tetragonal Ba2CoZnN (barium cobalt zinc nitride) (space group P4/mmm) by SevenNet-l3i5 (machine-learned potential) (remark: without LO-TO splitting) → highest optical phonon frequency at Γ 533 1/cm
Mg2ScN (space group R-3m) by GGA-PBEsol → cell volume per atom 17.3 Å3/atom
Mn5Si3-type Y5Si3, on the lattice of Y5Ge3 by GGA-PBEsol → density of states within about 0.4 eV of the Fermi energy 0.685 states/eV per atom
orthorhombic SnAg2Se2Te (space group Cmc2_1), at 0.5 GPa by r2SCANh → theoretical Eg 0.69 eV
cubic Pb3ZnSe4 (lead zinc selenide) (space group P-43m) by vdW-DF-C09 → cell volume per atom 35.2 Å3/atom
TiRu3 (space group I4/mmm) by HSE → cell volume per atom 13.8 Å3/atom
orthorhombic Hg3Mg2SeSTe3 (space group C222_1) by HSE (remark: doubtful: it includes the strain energy of another functional's geometry) → formation enthalpy -0.55 eV atom⁻¹
triclinic CH3N3O2Se (space group P-1) by HSE06+D3(BJ) → theoretical lowest direct bandgap 5.038 eV, hole effective mass (harmonic mean over directions) 3.406 m_e
UCoAs2 (space group P4/nmm) by GGA-PBEsol → a 3.913 Å, unit-cell edge length c 8.809 Å, ρ_calc 11.00 g/cm³, average distance from each atom to its closest neighbor 2.605 Å; vs measured: a = 3.962, c = 9.149 Å (diffraction)
tetragonal IrCoAl2 intermetallic (space group P4/mmm), +3% biaxial strain in the (001) plane, other dimensions held by DFT-LDA → density of states within about 0.2 eV of the Fermi energy 0.441 states/eV per atom, mean carrier speed at the Fermi energy 3.017 10⁵ m/s, maximum site-projected spin moment 0.001 Bohr magnetons, spin polarization near EF 3.48 %
Hf6SiAs2 (space group P3) by MACE-MPA-0 (machine-learned potential) → G_Hill 72.32 GPa, aggregate Young's modulus Y (VRH) 187.5 GPa, stiffness matrix element C11 230.7 GPa, stiffness matrix element C12 108.7 GPa, stiffness matrix element C13 119.5 GPa, stiffness matrix element C33 226.2 GPa
tetragonal CSe2 (space group P4_2/mnm) by r2SCAN+D3(BJ) (remark: without LO-TO splitting) → highest optical phonon frequency at Γ 1304 1/cm
TlCuO2 (space group P63/mmc) by r²SCAN → cell volume per atom 15.3 Å3/atom
rhombohedral Rb2K2SnBi2 intermetallic (space group R-3m) by r²SCAN → theoretical Eg 0.00 eV
SrGe4Se4S (space group Immm) by r²SCAN → formation enthalpy -0.54 eV atom⁻¹
orthorhombic La3LuCo4Sn2 intermetallic (space group Amm2), at 4.5 GPa by BEEF-vdW → magnetic moment 0.16 Bohr magnetons per atom
monoclinic RhCo6 intermetallic (space group C2/m), +1.5% biaxial strain in the (001) plane by r²SCAN → a 11.05 Å, b-axis lattice constant 2.595 Å, unit-cell edge length c 6.141 Å, ρ_calc 9.284 g/cm³, average distance from each atom to its closest neighbor 2.467 Å, shortest Co–neighbor distance in the first coordination shell 2.448 Å
triclinic SnIn2GeTe4 (space group P-1), P2/m order by GGA-PBEsol → a 4.338 Å, b-axis lattice constant 7.494 Å, unit-cell edge length c 7.523 Å, ρ_calc 6.703 g/cm³, average distance from each atom to its closest neighbor 3.029 Å
cubic CuLaO3, at 4 GPa by PET-OMat-S (machine-learned potential) → cell volume per atom 11.3 Å3/atom; vs measured: CuLaO3 (P4/mmm) at ambient pressure: volume 11.59 Å³/atom (diffraction)
hexagonal PF3 (space group P6_3), at 2 GPa by rev-vdW-DF2 → cell volume per atom 14.7 Å3/atom
1T-VSe2, at 1 GPa by DFT-LDA → theoretical Eg 0.00 eV
tetragonal Ag3Zn2F7 (silver zinc fluoride) (space group I4/mmm), at 16 GPa by r²SCAN (remark: doubtful) → hole effective mass (harmonic mean over directions) 3.064 m_e
monoclinic Cs4PtO4 (cesium platinum oxide) (space group C2/m), +1.5% biaxial strain in the (001) plane by r²SCAN → maximum first-shell bond length around oxygen 1.950 Å, strain perpendicular to the (001) plane -0.917 %
monoclinic Pt2WSe3Te3 (space group Cm), at 4 GPa by r2SCAN+rVV10 → incompressibility 75 GPa